- rhombohedral Ti₂CCl₂ in R3̄m, no. 166: r2SCAN+rVV10 heat of formation -1.66 eV per atom
- Pb2CdZnBr8 in I-4: r2SCAN+rVV10 heat of formation -1.01 eV per atom
- tetragonal Ti₂Ge in P4/nmm, no. 129: r²SCAN heat of formation -0.65 eV per atom
- rhombohedral Yb₂ScTaO₆ in R3, no. 146: r²SCAN heat of formation -3.42 eV per atom
- TlSe-type In₀.₅Ga₀.₅Te: r2SCAN+rVV10 heat of formation -0.35 eV per atom
- Cu3Pt3Ru4Ir2O24 in Immm: r²SCAN heat of formation -0.86 eV per atom
- triclinic Ag₁₁V₄O₁₆ in P1̄, no. 2: r²SCAN heat of formation -1.28 eV per atom
- monoclinic DyRuSi₂ in P2₁/m, no. 11: r²SCAN heat of formation -0.91 eV per atom
- rhombohedral ThHfC₂ in R3̄m, no. 166: r²SCAN heat of formation -0.58 eV per atom
- Li2ScHfN3 in P21/c: r²SCAN heat of formation -1.59 eV per atom
- AgAlTe2 in I-42d: r2SCAN+rVV10 heat of formation -0.40 eV per atom
- triclinic La₇Sc₈ThO₂₄ in P1, no. 1: r²SCAN heat of formation -3.75 eV per atom
- PbSe in Cmcm: rev-vdW-DF2 heat of formation -0.52 eV per atom [experimental value: PbSe (Fm-3m): formation enthalpy = -102.9 kJ/mol (298 K)]
- Hf2VCrC3 in Cm: r²SCAN heat of formation -0.70 eV per atom
- CsLa27As26 in Pm-3m: r2SCAN+rVV10 heat of formation -1.42 eV per atom
- fergusonite LaNbO4 in C2/c: r2SCAN+rVV10 heat of formation -3.47 eV per atom
- orthorhombic Bi₂WO₆ in Pca2₁, no. 29: r²SCAN heat of formation -1.84 eV per atom [experimental value: formation enthalpy = -1441 kJ/mol (oxide-melt solution calorimetry)]
- orthorhombic CdP₂ in Pna2₁, no. 33: r2SCANh heat of formation -0.22 eV per atom
- trigonal MgTe₂ in P3̄m1, no. 164: rev-vdW-DF2 heat of formation -0.33 eV per atom
- Sc6V24C25 in Cm: r²SCAN heat of formation -0.64 eV per atom
- K5BaPd9Se12 in Fmm2: r²SCAN heat of formation -0.85 eV per atom
- trigonal NiCo₂MnNb₂O₉ in P3̄, no. 147: r2SCAN+rVV10 heat of formation -2.12 eV per atom
- Mg15Hf16OsN32 in P-4m2: r2SCANh heat of formation -1.65 eV per atom
- orthorhombic Sr₂BeSb₂ in Pmmn, no. 59: r2SCAN+rVV10 heat of formation -0.89 eV per atom
- monoclinic MgZn₅BeAl₁₀GeO₂₄ in Cm, no. 8: r²SCAN heat of formation -2.81 eV per atom
- MgHf3Zn2Al18 in Pmm2: r²SCAN heat of formation -0.20 eV per atom
- KNaBiS2 in Pc: r2SCAN+rVV10 heat of formation -0.94 eV per atom
- monoclinic CrGeO₅ in Pc, no. 7: r2SCAN+rVV10 heat of formation -1.67 eV per atom
- cubic ordered Sr₀.₂₅Ca₀.₇₅O in Pm3̄m, no. 221: r²SCAN heat of formation -3.11 eV per atom
- rhombohedral Pt₃Te₈ in R3̄, no. 148: r²SCAN heat of formation -0.25 eV per atom
- Cs2Zr4O9 in R-3m: r2SCAN+rVV10 heat of formation -3.31 eV per atom
- rhombohedral Rb₄SrCl₆ in R3̄c, no. 167: r2SCAN+rVV10 heat of formation -2.45 eV per atom